At the GGA-PBE level, Ba2GaFeO4F2 (I4/mmm) shows a density of states within about 0.2 eV of the Fermi energy of 0.401 states/eV per atom, a near-EF spin polarization of -64.95 % and a highest spin magnetic moment among all atomic sites of 3.541 μB.
At the GGA-PBE level, Ti4CN3 (No. 65) (+1.6% uniaxial deformation along [001]) shows a density of states within about 0.2 eV of the Fermi energy of 0.385 states/eV per atom, a strain energy per atom of 3.387 meV atom⁻¹ and a stress along the uniaxial loading direction (positive for tension) of 7.070 GPa.
According to revTPSS, tetragonal SrRuO3 (No. 140) has a density of states within about 0.2 eV of the Fermi energy of 0.322 states/eV per atom, a near-EF spin polarization of -51.76 % and a highest spin magnetic moment among all atomic sites of 1.348 μB. Experimentally, SrRuO3 (Pnma) has an ordered moment of 1.4 μB (for Ru, neutron powder diffraction).
At the WC level, HfZr2CN2 (P-3m1) shows a density of states within about 0.2 eV of the Fermi energy of 0.289 states/eV per atom.
According to optB88-vdW, HfZr2N3 (Immm) (-1% biaxial strain in the (100) plane) has a density of states within about 0.2 eV of the Fermi energy of 0.316 states/eV per atom.
According to DFT-LDA, KGeAsCl2 (P-6m2) (at 3 GPa) has a density of states within about 0.2 eV of the Fermi energy of 1.002 states/eV per atom.
At the r²SCAN level, a nanosheet of NbWTiS6 shows a density of states within about 0.2 eV of the Fermi energy of 0.445 states/eV per atom.
At the SCAN level, TaCrN2 (No. 44) shows a density of states within about 0.2 eV of the Fermi energy of 0.507 states/eV per atom and an average Fermi velocity of 2.797 10⁵ m/s.
According to r²SCAN+rVV10, Ag3Cu2NiSn2 (Pmm2) has a density of states within about 0.2 eV of the Fermi energy of 0.337 states/eV per atom.
According to MS2, HfZr4CN4 (No. 44) has a density of states within about 0.2 eV of the Fermi energy of 0.304 states/eV per atom.
According to GGA-PBEsol, NbMn2Al (No. 225) (using the VMn2Al cell parameters) has a density of states within about 0.2 eV of the Fermi energy of 0.762 states/eV per atom, an average Fermi velocity of 2.653 10⁵ m/s, a near-EF spin polarization of -73.63 % and a highest spin magnetic moment among all atomic sites of 1.062 μB.
According to GGA-PBEsol, MnPtNi2 (No. 47) (remark: not the ground state) has a density of states within about 0.2 eV of the Fermi energy of 1.427 states/eV per atom, an average Fermi velocity of 2.109 10⁵ m/s, a highest spin magnetic moment among all atomic sites of 3.125 μB, a free-carrier plasma energy averaged over all directions of 5.018 eV and a direction-averaged ρλ of 6.496 10⁻¹⁶ Ω m².